First-principles data

| Crystal | Symmetry | System | Method | Result | experiment |
|---|---|---|---|---|---|
| ordered K₀.₂₅Na₀.₇₅I | Pm3̄m | - | PBEsol | longitudinal acoustic velocity (polycrystalline average) 2.708 km s⁻¹; aggregate shear-wave velocity V_S 1.494 km s⁻¹; Debye temperature Θ_D from the average sound velocity 150.6 K | - |
| IrO₂ | P4₂/mnm | (001) in-plane biaxial strain of -2.4% | MACE-MPA-0 (machine-learned potential) | mean atomic volume 11 Å³ per atom | unstrained IrO2 (P42/mnm): volume 10.68 Å³/atom (diffraction) |
| zinc blende CdS | F4̄3m | (111) in-plane biaxial strain of -0.75% | PBE | theoretical VBM–CBM gap 1.0 eV | unstrained CdS (sphalerite, F-43m): band gap 2.42 eV (298 K) |
| NaNCO | R3m | (112̄0) in-plane biaxial strain of +1% | PBEsol | theoretical VBM–CBM gap 4.4 eV | - |
| C | Fd3̄m | (001) in-plane biaxial strain of +1% | PBEsol | frequency of the lowest Γ-point optical mode (negative values denote imaginary frequencies) 1281 cm^-1; κ_l,avg (300 K) 2172 W/m-K; 300 K lattice thermal conductivity (LTC) transverse to the c axis 2168 W/m-K; κ_L along the c axis at 300 K 2181 W/m-K; direction-averaged lattice contribution to the thermal conductivity at 300 K with every element isotopically pure 3033 W/m-K | unstrained C (Fd-3m): thermal conductivity 2200 W/(m K) (300 K); unstrained C (diamond, Fd-3m): thermal conductivity 2000 W/(m K) (type I), thermal conductivity 2000 W/(m K) (293 K) |
| fcc Pb | - | pressure: 1 GPa | r2SCAN+rVV10 | mean atomic volume 30 Å³ per atom | Pb (Fm-3m) at ambient pressure: volume 30.33 Å³/atom (diffraction) |
| NaCl-type BaS | - | - | PET-OMat-S (machine-learned potential) | mean atomic volume 34 Å³ per atom | volume 32.58 Å³/atom (diffraction) |
| wurtzite CuI | - | - | PBE | theoretical lowest direct band-gap energy E_dir 1.114 eV | CuI (F-43m): band gap 3.0 eV |